Calculated properties

With r2SCAN, we obtain for tetragonal B$_{2}$NP in P$\bar{4}$m2, tetragonal (+2% biaxial strain parallel to (001)) an atomic volume of 9.0 Å³/atom.
Measurements on BiSeI (Pnma) find a volume of 32.34 Å³/atom (293 K, diffraction). With rev-vdW-DF2, we obtain for monoclinic BiSeI (bismuth selenoiodide) in C2/m, monoclinic an atomic volume of 34.5 Å³/atom.
Experiment gives NaMgSb (P4/nmm) a volume of 27.57 Å³/atom (diffraction). Calculations on NaMgSb in P4/nmm with CAM-B3LYP yield an atomic volume of 26.9 Å³/atom.
With PET-OMAD-S (machine-learned potential), we obtain for In2Al2N3P in C2 an atomic volume of 14.8 Å³/atom.
With r2SCAN, we obtain for trigonal ordered ZnS$_{0.25}$Se$_{0.75}$ in P3m1, trigonal (-1.5% biaxial strain parallel to (0001)) an atomic volume of 21.5 Å³/atom.
With PBEsol, we obtain for tetragonal V$_{2}$CO in P4/mmm, tetragonal (remark: not the ground state) an atomic volume of 8.8 Å³/atom.
With LAK, we obtain for tetragonal Pt$_{4}$Sn in I4/m, tetragonal an atomic volume of 16.9 Å³/atom.
With MS-B86bl, we obtain for cubic NiAg$_{7}$ in Fm$\bar{3}$m, cubic an atomic volume of 16.3 Å³/atom.
Calculations on beta-Nb2N in P-31m with TM yield an atomic volume of 13.4 Å³/atom.
With r²SCAN+D3(BJ)-ATM, we obtain for tetragonal Y$_{2}$AuCu in P4/mmm, tetragonal an atomic volume of 21.8 Å³/atom.
With rev-vdW-DF2, we obtain for tetragonal HfZr$_{3}$V$_{4}$Ge$_{4}$ in I4mm, tetragonal an atomic volume of 16.9 Å³/atom.
Calculations on tetragonal MoNiAu$_{2}$ in P4mm, tetragonal with LDA yield an atomic volume of 14.4 Å³/atom.
Calculations on tetragonal Y$_{2}$O$_{2}$Se (yttrium oxyselenide) in I4/mmm, tetragonal with HSE06 yield an atomic volume of 17.6 Å³/atom.
Experimentally, MgTiO3 (R-3) has a volume of 10.25 Å³/atom (diffraction). With HSE06, we obtain for LiNbO3-type MgTiO3 in R3c an atomic volume of 10.1 Å³/atom.
Calculations on tetragonal HfPtCu$_{2}$ in P4/mmm, tetragonal with OFR2 yield an atomic volume of 14.8 Å³/atom.
With HSE06+D3, we obtain for tetragonal ZnAt$_{2}$ in P4$_{2}$/nmc, tetragonal an atomic volume of 40.6 Å³/atom.
Calculations on tetragonal MnIn in P4/mmm, tetragonal with MACE-MPA-0 (machine-learned potential) yield an atomic volume of 17.8 Å³/atom.
With SevenNet-0 (machine-learned potential), we obtain for orthorhombic Pb$_{2}$Nb$_{2}$O$_{7}$ in Cmc2$_{1}$, orthorhombic an atomic volume of 15.1 Å³/atom.
Calculations on hexagonal CuZn$_{2}$Ga in P6$_{3}$/mmc, hexagonal with HSE06 yield an atomic volume of 15.1 Å³/atom.
When unstrained NbSe2 (R3m) is measured, the volume is 21.62 Å³/atom (diffraction). With LDA, we obtain for 3R-niobium diselenide (-1% biaxial strain parallel to (0001)) an atomic volume of 20.3 Å³/atom.
With optPBE-vdW, we obtain for orthorhombic Cd$_{2}$Mg$_{2}$S$_{3}$Se in Pmm2, orthorhombic (pressurized to 2 GPa) an atomic volume of 24.6 Å³/atom.
Calculations on monoclinic Sc$_{3}$N$_{2}$ in C2/m, monoclinic with PBEsol yield an atomic volume of 13.8 Å³/atom.
With r2SCAN, we obtain for HfIrCu in Cmcm (-1.6% biaxial strain in the (010) plane) an atomic volume of 15.9 Å³/atom.
Calculations on GaAl2PBi2 in P3m1 with PBEsol yield an atomic volume of 27.8 Å³/atom.